Simulation summary

With GGA-PBEsol, we obtain for hexagonal Hf2N2S (space group P6_3/mmc, No. 194) (-4.5% biaxial strain in the (0001) plane) a harmonic mean of the directional hole effective masses of 0.409 mₑ, an E_strain of 77.40 meV/atom and a mean in-plane stress σ∥ (positive = tensile) of -20.96 GPa.
With GLLB-SC, we obtain for Y2O3 (space group R-3c) (-0.75% biaxial strain in the (0001) plane) a harmonic mean of the directional hole effective masses of 2.041 mₑ.
With PBE+D3(BJ), we obtain for W3MoS6Se2 (space group P3m1) a harmonic mean of the directional hole effective masses of 0.721 mₑ.
Calculations on YLuO3 (space group P3m1) (+3% biaxial strain in the (0001) plane, other dimensions held) with LAK yield a harmonic mean of the directional hole effective masses of 0.992 mₑ, an E_strain of 26.42 meV/atom and a mean in-plane stress σ∥ (positive = tensile) of 10.71 GPa.
Calculations on perovskite yttrium chromite (-2% biaxial strain in the (100) plane) with GGA-PBE (remark: not the ground state) yield a harmonic mean of the directional hole effective masses of 2.417 mₑ, a highest spin magnetic moment among all atomic sites of 2.745 Bohr magnetons, an E_strain of 8.798 meV/atom and a mean in-plane stress σ∥ (positive = tensile) of -6.262 GPa. When unstrained YCrO3 (orthorhombic perovskite, Pnma) is measured, the ordered moment is 3 μB (for Cr, neutron diffraction).
With GGA-PBE, we obtain for cubic K2MgSiO4 (space group F-43m, No. 216) (remark: doubtful) a harmonic mean of the directional hole effective masses of 2.048 mₑ.
With PBE+SOC, we obtain for a two-dimensional crystal of molybdenum trioxide (+1.5% biaxial strain in its plane) a harmonic mean of the directional hole effective masses of 1.216 mₑ.
Calculations on HfO2 (space group P42/nmc) (-3.6% biaxial strain in the (100) plane, other dimensions held) with GLLB-SC (remark: doubtful) yield a harmonic mean of the directional hole effective masses of 1.301 mₑ.
Calculations on trigonal Zn2Sc2S5 (space group P-3m1, No. 164) with LDA yield a harmonic mean of the directional hole effective masses of 1.016 mₑ.
With GLLB-SC, we obtain for hexagonal tungsten disulfide (space group P6_3/mmc, No. 194) (-1.5% uniaxial strain along [1-100]) a harmonic mean of the directional hole effective masses of 0.666 mₑ. Measurements on WS2 (single layer, P63/mmc) find a hole mass of 0.4 m_e (monolayer, film, 110 K, ARPES).
Calculations on 15R-zinc sulfide with GGA-PBEsol yield a harmonic mean of the directional hole effective masses of 0.390 mₑ. Experiment gives ZnS (phase not stated) a hole mass of 0.59 m_e.
Calculations on AgAuRe2O8 (space group I-4) with GGA-PBE (remark: doubtful) yield a harmonic mean of the directional hole effective masses of 2.378 mₑ.